Measurements on V6O13 (C2/m) find a formation enthalpy of -1062 kcal/mol (298 K). Calculations on hexavanadium tridecaoxide (V₆O₁₃) in C2/m with DFT (r2SCAN) yield a formation energy of -2.59 eV per atom.
Calculations on Ta₂NbC₂(101̄) in C2/c with DFT (r2SCAN) yield a surface energy of 2.28 J/m².
Calculations on BaCrF₅ in P2₁2₁2₁ with DFT (r2SCAN) yield a formation energy of -3.65 eV per atom.
With Boltzmann equation in r2SCAN+rVV10, with Hf's mass set to 118.7, we obtain for HfSeS in P3m1 (temperature: 300, mass of: Hf, mass: 118.7) a mean lattice thermal conductivity at 300 K by the Boltzmann equation in r2SCAN, with one element's mass changed of 10.79 W/(m K), a lattice thermal conductivity in its best direction at 300 K by the Boltzmann equation in r2SCAN, with one element's mass changed of 14.90 W/(m K), a lattice thermal conductivity in its worst direction at 300 K by the Boltzmann equation in r2SCAN, with one element's mass changed of 2.56 W/(m K), a ratio of the best direction's lattice thermal conductivity to the worst's at 300 K by the Boltzmann equation in r2SCAN, with one element's mass changed of 5.82, a mean lattice thermal conductivity with one isotope of each element at 300 K by the Boltzmann equation in r2SCAN, with one element's mass changed of 10.89 W/(m K) and a mean width of the phonons, as a share of their frequency, at 300 K by the Boltzmann equation in r2SCAN, with one element's mass changed of 2.58 %.
With r2SCAN+rVV10, we obtain for ZrIr₃Si₂ in C2/m a bulk modulus of 250 GPa.
With DFT (r2SCAN), we obtain for Nb₄CN₃ in Pm3̄m a net magnetic moment of 0.00 μB per atom.
With DFT (r2SCAN), we obtain for CaIn2 in P63/mmc a plasma energy in r2SCAN of 2.02 eV, a resistivity at 300 K of a square wire 8 nm wide in r2SCAN of 85.0 μΩ cm, a phonon-limited resistivity at 77 K by Ziman's formula in r2SCAN of 5.90 μΩ cm, a Drude lifetime of the electrons at 300 K in r2SCAN of 38.9 fs, a rise of the phonon-limited resistivity with temperature at 300 K in r2SCAN of 0.349 % per K and a ratio of the highest to the lowest resistivity by direction in r2SCAN of 2.21.
With linear response in r2SCAN, we obtain for η-Hf₃N₂ in R3̄m an electron-phonon coupling λ of 0.32.
With DFT (r2SCAN), we obtain for TiTa2C2 in C2/c a bulk modulus of 233 GPa.
Calculations on RbTl₃(TeO₃)₂ in P321 with hybrid DFT (HSE06) yield a calculated band gap of 3.60 eV.
With r2SCAN+rVV10, we obtain for BaZn(BO₃)F in P6̄ a density of 4.95 g/cm³, an energy above competing phases of 8 meV/atom and a cohesive energy of 5.66 eV/atom.
Calculations on NiV2O6 in C2/c with r2SCAN+U yield a shear modulus of 36 GPa and a Young's modulus of 92 GPa.
With DFT (r2SCAN), we obtain for mullite-type Bi₂Ga₄O₉ an electronic permittivity of 4.30, a lowest optical vibration at Γ of -35 cm⁻¹ and a highest vibration at Γ, with the longitudinal shift of 871 cm⁻¹.
Calculations on MgCd₂O₃ in Cmcm with DFT (r2SCAN) yield a volume of 13.9 Å³ per atom.
With DFT (r2SCAN), we obtain for Zr₃BN in Cmcm a bulk modulus of 175 GPa.
Calculations on CuNiMnO₄ in P4₃22 with r2SCAN+U, with HSE06's ε∞ yield a highest vibration at Γ, with the longitudinal shift of 693 cm⁻¹.
Calculations on Sc₄C in P3̄m1 with r2SCAN, intrinsic part, bands filled at 300 K (remark: without its moments) yield a spin Hall conductivity in r2SCAN with the spin along its own flow of 8 ħ/e S/cm and a spin Hall conductivity in r2SCAN of -1 ħ/e S/cm.
Calculations on Ag2SnTe2Se in Cmc21 with HSE06+D3 yield a net magnetic moment of 0.00 μB per atom.
With Boltzmann equation in r2SCAN, we obtain for ordered Cd₀.₇₅Zn₀.₂₅O in Pmn2₁ a share of the lattice thermal conductivity that is tunnelling between modes at 300 K by the Boltzmann equation in r2SCAN of 3.37 %, a ratio of the best direction's lattice thermal conductivity to the worst's at 300 K by the Boltzmann equation in r2SCAN of 1.46, a lattice thermal conductivity in its worst direction at 300 K by the Boltzmann equation in r2SCAN of 5.63 W/(m K), a mean width of the phonons, as a share of their frequency, at 300 K by the Boltzmann equation in r2SCAN of 1.28 % and a mean lattice thermal conductivity in r2SCAN at 300 K of 6.79 W/(m K).
Calculations on Th₂CI₃(403̄) in C2/m with DFT (r2SCAN) yield a work function of 3.61 eV.
Measurements on CsNO3 (P31) find a volume of 18.00 Å³/atom (diffraction). Calculations on CsNO3 in Pmmn with rev-vdW-DF2 yield a volume of 17.3 Å³ per atom.
With DFT (r2SCAN), we obtain for AgAl3As2Te2 in Fmm2 a shear modulus of 28 GPa and a Young's modulus of 72 GPa.
With r2SCAN+rVV10, we obtain for CaBe₂N₂ in I4/mcm a bulk modulus of 123 GPa.
Calculations on Mg₆SiO₈ in Fm3̄m with r2SCANh yield a net magnetic moment of 0.00 μB per atom.